{"compound": "h-BN", "space_group": "P63/mmc", "method": "r2SCAN+rVV10", "remark": "without LO-TO splitting", "ω_max(Γ) [cm⁻¹]": 1363, "experimental value": "highest zone-centre phonon 1370 cm⁻¹ (hexagonal, Lorentz oscillator parameters from literature infrared data)"}
{"compound": "Ag3In2GaTe6", "space_group": "C2", "method": "GGA-PBEsol", "frequency of the lowest Γ-point optical mode (negative values denote imaginary frequencies) [cm⁻¹]": 31.30}
{"compound": "monoclinic SnHfV2S8", "space_group": "P2/m", "method": "r2SCAN+D3(BJ)", "density of states within about 0.4 eV of the Fermi energy [states/eV per atom]": 0.376, "spin polarization near the Fermi level [%]": 78.58, "maximum spin magnetic moment on a single atom [Bohr magnetons]": 1.236}
{"compound": "tetragonal ordered Hg0.5Cd0.5Se0.75Te0.25", "space_group": "P-4m2", "method": "LDA", "elastic stiffness constant C44 [GPa]": 21.86, "isotropic Poisson ratio (VRH)": 0.374, "isotropic aggregate V_P [km/s]": 3.251, "aggregate shear-wave velocity V_S [km/s]": 1.457, "θ_D from elastic constants [K]": 159.1}
{"compound": "tetragonal Zr4Cu", "space_group": "I4/mmm", "method": "LDA", "density of states within about 0.2 eV of the Fermi energy [states/eV per atom]": 0.889}
{"compound": "cubic Ca2AuP", "space_group": "Fm-3m", "method": "LDA", "formation enthalpy [eV/atom]": -0.98}
{"compound": "rhombohedral ZnIn2S4", "space_group": "R3m", "method": "LDA", "volume [Å³ per atom]": 21.7, "experimental value": "volume 22.65 Å³/atom (diffraction)"}
{"compound": "LiNbO3-type ZnGeO3", "method": "HSE", "calculated energy band gap [eV]": 3.69}